First-principles data

HfTiCu [I4mm] by r2SCAN → density of states within about 0.2 eV of the Fermi energy 0.513 states/eV per atom, Fermi-surface average of vF 3.380 10⁵ m/s, free-carrier plasma energy averaged over all directions 3.276 eV, ab-plane unscreened plasma frequency 3.556 eV, c-axis Drude plasma frequency 2.628 eV, ⟨ρλ⟩ (orientational average) 18.74 10⁻¹⁶ Ω m²
MgCu2Ga [P4/mmm], +1.2% shear strain between [100] and [001] by LDA → density of states within about 0.2 eV of the Fermi energy 0.276 states/eV per atom, Fermi-surface average of vF 10.72 10⁵ m/s
CuInPd [P21/m] by optB86b-vdW → density of states within about 0.2 eV of the Fermi energy 0.271 states/eV per atom
Ti2AuC [R-3m] by r2SCAN+SOC → density of states within about 0.2 eV of the Fermi energy 0.742 states/eV per atom, Fermi-surface average of vF 2.629 10⁵ m/s
NbAgCu4 [F-43m], on the lattice of NbRuCu4 by LDA → density of states within about 0.2 eV of the Fermi energy 0.424 states/eV per atom
Ti4RhCu [Cmmm] by OFR2 → density of states within about 0.2 eV of the Fermi energy 0.544 states/eV per atom
In4BiSb3 [I4mm], at 2 GPa by sX-LDA → density of states within about 0.2 eV of the Fermi energy 0.224 states/eV per atom
Ta2RuAl3 [R-3m] by LAK → density of states within about 0.2 eV of the Fermi energy 0.672 states/eV per atom
PdNiP [P-62m] by optPBE-vdW → density of states within about 0.2 eV of the Fermi energy 0.677 states/eV per atom
anti-NiAs-type niobium nitride, -0.75% uniaxial strain along [1-100] by PBEsol → density of states within about 0.2 eV of the Fermi energy 0.203 states/eV per atom, Fermi-surface average of vF 4.684 10⁵ m/s, E(ε) − E(0) 0.943 meV atom⁻¹, applied uniaxial stress (σ > 0 for tension) -3.954 GPa
titanium monosulfide (TiS) [P63/mmc], -3.6% uniaxial strain along [1-100], other dimensions held by r2SCAN+rVV10 → density of states within about 0.2 eV of the Fermi energy 0.480 states/eV per atom, Fermi-surface average of vF 2.890 10⁵ m/s, E(ε) − E(0) 13.36 meV atom⁻¹, applied uniaxial stress (σ > 0 for tension) -8.655 GPa
AuIn2 [I4/mcm] by PBEsol → density of states within about 0.2 eV of the Fermi energy 0.365 states/eV per atom, free-carrier plasma energy averaged over all directions 6.939 eV, ab-plane unscreened plasma frequency 7.117 eV, c-axis Drude plasma frequency 6.571 eV, ⟨ρλ⟩ (orientational average) 11.69 10⁻¹⁶ Ω m², (ρλ)_ab 11.38 10⁻¹⁶ Ω m²
VPt [P4/mmm], +2% biaxial strain in the (001) plane by WC → density of states within about 0.2 eV of the Fermi energy 0.820 states/eV per atom, Fermi-surface average of vF 3.927 10⁵ m/s, E(ε) − E(0) 16.86 meV atom⁻¹, ⟨σ∥⟩ (tension positive) 8.492 GPa
B3AlNSb3 [R3m] by PBEsol → density of states within about 0.2 eV of the Fermi energy 0.305 states/eV per atom
TiAl2 [P6/mmm] by r2SCAN → density of states within about 0.2 eV of the Fermi energy 0.884 states/eV per atom, Fermi-surface average of vF 2.878 10⁵ m/s
Pb2FeO2F2 [I4/mmm] by r2SCAN → density of states within about 0.2 eV of the Fermi energy 0.092 states/eV per atom, spin polarization near the Fermi level -47.27 %, largest local magnetic moment (spin contribution) 3.460 μ_B
titanium diselenide (TiSe2) [R-3m] by r2SCAN → density of states within about 0.2 eV of the Fermi energy 0.227 states/eV per atom, Fermi-surface average of vF 3.504 10⁵ m/s
SrSn5 [P6/mmm] by PBEsol → density of states within about 0.2 eV of the Fermi energy 0.465 states/eV per atom, free-carrier plasma energy averaged over all directions 6.692 eV, ab-plane unscreened plasma frequency 7.346 eV, c-axis Drude plasma frequency 5.140 eV, ⟨ρλ⟩ (orientational average) 11.94 10⁻¹⁶ Ω m², (ρλ)_ab 10.33 10⁻¹⁶ Ω m²
Ag4LaY [F-43m] by LDA → density of states within about 0.2 eV of the Fermi energy 1.043 states/eV per atom
LiPtH [P4/mmm] by BEEF-vdW → density of states within about 0.2 eV of the Fermi energy 0.138 states/eV per atom, Hill shear modulus 44.03 GPa, polycrystalline Young's modulus (Hill) 114.6 GPa, elastic stiffness c11 292.6 GPa, elastic stiffness c12 77.15 GPa, elastic stiffness c13 36.84 GPa
Sr2Al3Ge [Pmm2] by r2SCAN → density of states within about 0.2 eV of the Fermi energy 0.314 states/eV per atom, free-carrier plasma energy averaged over all directions 2.989 eV, ⟨ρλ⟩ (orientational average) 31.39 10⁻¹⁶ Ω m²
TaAuAl [P4/nmm] by HSE06 → density of states within about 0.2 eV of the Fermi energy 0.370 states/eV per atom
ScZrPd6 [P4/mmm] by WC → density of states within about 0.2 eV of the Fermi energy 0.365 states/eV per atom
Co4AlIn2Ge [Pmmm], +4.5% biaxial strain in the (001) plane, other dimensions held by GAM → density of states within about 0.2 eV of the Fermi energy 1.013 states/eV per atom, spin polarization near the Fermi level -53.92 %, largest local magnetic moment (spin contribution) 0.974 μ_B, E(ε) − E(0) 49.85 meV atom⁻¹, ⟨σ∥⟩ (tension positive) 11.45 GPa
CaAgYZn [P4mm] by LDA (remark: doubtful) → density of states within about 0.2 eV of the Fermi energy 0.593 states/eV per atom
Si5C2Ge3 [Cm] by LDA → density of states within about 0.2 eV of the Fermi energy 0.089 states/eV per atom
Ti4Zn [I4/mmm] by r2SCAN → density of states within about 0.2 eV of the Fermi energy 1.203 states/eV per atom, free-carrier plasma energy averaged over all directions 3.604 eV, ab-plane unscreened plasma frequency 3.926 eV, c-axis Drude plasma frequency 2.851 eV, ⟨ρλ⟩ (orientational average) 11.40 10⁻¹⁶ Ω m², (ρλ)_ab 9.179 10⁻¹⁶ Ω m²
CuZn2Ge [P63/mmc], on the lattice of IrZn2Ge by LDA+SOC → density of states within about 0.2 eV of the Fermi energy 0.312 states/eV per atom
Ta2TiSi2C5 [P3m1], -3% biaxial strain in the (11-20) plane by PBEsol → density of states within about 0.2 eV of the Fermi energy 0.277 states/eV per atom, E(ε) − E(0) 25.45 meV atom⁻¹, ⟨σ∥⟩ (tension positive) -10.57 GPa
NbSi3CGe3 [Amm2] by mBEEF → density of states within about 0.2 eV of the Fermi energy 0.351 states/eV per atom
TiAu [P4/mmm] by SCAN (remark: doubtful: it relaxed to a cell whose proportions differ from the given one's by over 8%) → density of states within about 0.2 eV of the Fermi energy 1.310 states/eV per atom, Fermi-surface average of vF 4.022 10⁵ m/s, free-carrier plasma energy averaged over all directions 6.607 eV, ab-plane unscreened plasma frequency 6.909 eV, c-axis Drude plasma frequency 5.958 eV, ⟨ρλ⟩ (orientational average) 5.655 10⁻¹⁶ Ω m²
NiPt [Pm-3m], on the lattice of NiAl by PBEsol → density of states within about 0.2 eV of the Fermi energy 1.538 states/eV per atom, Fermi-surface average of vF 3.111 10⁵ m/s, largest local magnetic moment (spin contribution) 0.000 μ_B [lab value: unstrained Ni0.5Pt0.5 (alloy, Fm-3m): ordered moment = 0.28 μB (for Ni, magnetic diffuse neutron scattering)]